{"formula": "tetragonal NbMoO4", "sg": "I-4m2, tetragonal", "case": "V_Mo⁰, relative to the pure elements, supercell of 30 atoms", "xc": "TM", "remark": "doubtful: it includes the strain energy of another functional's geometry", "defect formation enthalpy ΔHf [eV]": 1.46}
{"formula": "tetragonal CoNiCu", "sg": "P4mm, tetragonal", "xc": "DFT-PBEsol", "transverse elastic wave velocity in the polycrystal [km s⁻¹]": 3.090, "θD^el [K]": 466.9}
{"formula": "MgMn2Rh3", "sg": "P4/mmm", "case": "Cd substituting for Mg, 1 in 4", "xc": "DFT-HSE06", "average DOS within approximately ±0.4 eV of the Fermi level [states/eV per atom]": 0.494, "degree of spin polarisation around EF [%]": 26.40, "maximum atom-resolved spin moment [μB]": 4.221}
{"formula": "trigonal SrSn2Se3", "sg": "P-3m1, trigonal", "case": "(10-10) slab, film thickness 14.8 Å", "xc": "HSEsol", "computed smallest direct gap [eV]": 0.967}
{"formula": "monoclinic K2OsBr6", "sg": "C2/m, monoclinic", "case": "(110) slab, film thickness 5.9 Å", "xc": "DFT-r2SCAN", "total magnetic moment per atom [μ_B/atom]": 0.22}
{"formula": "monoclinic Pb4Sn2Te5Se", "sg": "C2/m, monoclinic", "xc": "PET-OMAD-S (machine-learned potential)", "atomic volume [Å^3/atom]": 31.8}
{"formula": "triclinic Hf5ZrTi2N4", "sg": "P1, triclinic", "case": "Hf_Ti⁰, periodic cell with 36 atoms", "xc": "DFT-r2SCAN", "average DOS within approximately ±0.4 eV of the Fermi level [states/eV per atom]": 0.417}
{"formula": "hexagonal BaAlBO3F2", "sg": "P-62c, hexagonal", "case": "Hg_Al, 1 in every 6 substituted", "xc": "SCAN0", "computed largest eigenvalue gap in the neighborhood of the Fermi level [eV]": 4.986, "computed E_LUMO − E_HOMO [eV]": 0.000, "net spin magnetic moment per cell [μB]": 1, "maximum atom-resolved spin moment [μB]": 0.220, "lab value": "undoped BaAlBO3F2 (P-62c): optical gap = 7.52 eV (UV absorption edge)"}
{"formula": "tetragonal HfGaAl", "sg": "P4/nmm, tetragonal", "case": "(100) slab, film thickness 5.8 Å", "xc": "DFT-r2SCAN", "work function φ [eV]": 4.13}
{"formula": "tetragonal VPd14Ga", "sg": "P4/mmm, tetragonal", "case": "neutral vanadium antisite on the Pd site (site 5 of 5), relative to the pure elements, supercell of 32 atoms", "xc": "DFT-HSE06", "remark": "doubtful: it includes the strain energy of another functional's geometry", "defect formation enthalpy ΔHf [eV]": -1.20}
{"formula": "cinnabar-type HgSe", "sg": "P3221", "case": "Pb substituting for Hg, 1 in 12", "xc": "r2SCAN+rVV10", "computed largest eigenvalue gap in the neighborhood of the Fermi level [eV]": 0.829, "computed E_LUMO − E_HOMO [eV]": 0.829, "lab value": "undoped HgSe (F-43m): band gap = 0.0 eV (zero-gap material)"}
{"formula": "Zr2PtGe2", "sg": "P4/mbm", "case": "(100) surface, 9.8 Å film", "xc": "optB88-vdW", "work function φ [eV]": 3.72}
{"formula": "cubic Zr3Al2O", "sg": "P4_132, cubic", "case": "Cl_O, 1 in every 4 substituted", "xc": "DFT-PBEsol", "substitutional energy [eV]": 3.84}
{"formula": "PtAu3", "sg": "Pmmm", "case": "(110) surface, 11.6 Å film", "xc": "DFT-PBEsol", "surface energy γ [J/m²]": 1.20}
{"formula": "monoclinic HfZr3O8", "sg": "Pm, monoclinic", "xc": "rMS-RPBEl", "computed band-gap energy [eV]": 3.29}
{"formula": "tetragonal MgLa2P2", "sg": "P4/mbm, tetragonal", "case": "(101) slab, film thickness 10.6 Å", "xc": "HSE12s", "remark": "doubtful: the gap is so narrow that the bands may be crossed or inverted", "computed smallest direct gap [eV]": 0.165}
{"formula": "monoclinic RbLiZnO2", "sg": "C2/m, monoclinic", "case": "(110) slab, film thickness 12.7 Å", "xc": "DFT-HSE06", "computed band-gap energy [eV]": 2.91}
{"formula": "Rh4Pt", "sg": "I4/m", "xc": "DFT (LDA)", "remark": "doubtful: it includes the strain energy of another functional's geometry", "formation energy [eV atom⁻¹]": 0.00}
{"formula": "tetragonal LiSrBi", "sg": "P4/nmm, tetragonal", "xc": "PET-OMAD-S (machine-learned potential)", "B0 [GPa]": 31}
{"formula": "Ba5V5O14", "sg": "P-3m1", "case": "Zr substituting for V (site 2 of 3), 1 in 5", "xc": "DFT-PBEsol", "average DOS within approximately ±0.4 eV of the Fermi level [states/eV per atom]": 0.348, "degree of spin polarisation around EF [%]": 71.11, "net spin magnetic moment per cell [μB]": 4, "maximum atom-resolved spin moment [μB]": 1.172}
{"formula": "trigonal UBi2O6", "sg": "P-3m1, trigonal", "case": "(11-20) slab, film thickness 5.8 Å", "xc": "r2SCAN+D4", "computed band-gap energy [eV]": 1.99}
{"formula": "monoclinic CsAu2F7", "sg": "C2/c, monoclinic", "case": "(001) slab, film thickness 9.4 Å", "xc": "HISS+SOC", "ionization potential [eV]": 9.80}
{"formula": "rhombohedral CoAg2Cu", "sg": "R3m, rhombohedral", "xc": "EAM (force field)", "B0 [GPa]": 126}
{"formula": "monoclinic Mg2Cd4S5Te", "sg": "Cm, monoclinic", "xc": "DFT-HSE06", "atomic volume [Å^3/atom]": 26.1}